When PbGe7 (P-4m2) is calculated with HSE06, the density of states within about 0.2 eV of the Fermi energy is 0.013 states/eV per atom. When CdGa4P4Se (R3m) (on the lattice of CdGa4As4Se) is calculated with AK13, the reciprocal of the direction-averaged inverse hole effective mass is 0.298 m₀. When Mg3Cu2Cd2P4 (P-3m1) is calculated with PET-OMat-S (machine-learned potential), the C44 is 17.82 GPa, the Poisson's ratio (Voigt–Reuss–Hill average) is 0.366, the aggregate compressional wave velocity V_P is 4.637 km s⁻¹, the speed of sound (shear waves, polycrystal) is 2.131 km s⁻¹ and the Debye temperature derived from elastic moduli is 273.6 K. We ran r2SCAN+D3(BJ)-ATM+SOC on Ta2Sn2S7Se (P3m1) and found that its density of states within about 0.4 eV of the Fermi energy is 0.308 states/eV per atom. When In2AlN2Sb (P-3m1) is calculated with HSE06, the formation energy is 0.0 eV per atom. We ran HSE06+D3(BJ) on CH2ClI (Pna2_1) (+0.5% biaxial strain in the (001) plane) and found that its calculated E_g is 4.7 eV. When urea (CH4N2O) (P-42_1m) (at 6 GPa) is calculated with HSE06+D3, the calculated E_g is 7.0 eV. In experiments on CH4N2O (P-421m) at ambient pressure, the optical gap is 6.18 eV (optical data). When FeBr3 (R-3) is calculated with HISS, the net spin moment is 0.0 μB/atom. When ZnAs2Te (R3m) (+0.5% biaxial strain in the (0001) plane) is calculated with LDA, the calculated E_g is 0.6 eV. We ran PET-MAD-S 1.6+D3(BJ) (machine-learned potential) on C5H5Br3GaN (P2_1/c) and found that its VRH shear modulus G is 4.60 GPa, its polycrystalline Young's modulus (Hill) is 11.71 GPa and its Poisson's ratio (Voigt–Reuss–Hill average) is 0.272. When Ni5Cu7 (P3m1) (+2.4% biaxial strain in the (0001) plane, other dimensions held) is calculated with PBEsol, the net spin moment is 0.2 μB/atom. We ran HSE06+BSE on zircon-type ScVO4 (I4_1/amd) (-2.4% uniaxial strain along [001]) and found that its ground-state direct-exciton binding energy is 0.542 eV, its power reflection coefficient at 589 nm is 15.38 % and its n at 589 nm is 2.291. When AgIrCu2Al2 (Fmm2) is calculated with PET-OMat-S (machine-learned potential), the frequency of the lowest Γ-point optical mode (negative values denote imaginary frequencies) is -80.38 cm-1. When K2HfBr5I (I4mm) is calculated with LDA (remark: doubtful), the effective mass of electrons is 1.04 m₀. We ran r²SCAN on InGa3N3Sb (Cm) (on the lattice of InAl3N3Sb) and found that its mean NN distance is 2.057 angstrom and its mean distance between the gallium site and the 3 closest atoms is 1.905 angstrom. We ran HSE06 on BaAl4O7 (C2/c) and found that its average volume per atom is 14 Å^3/atom.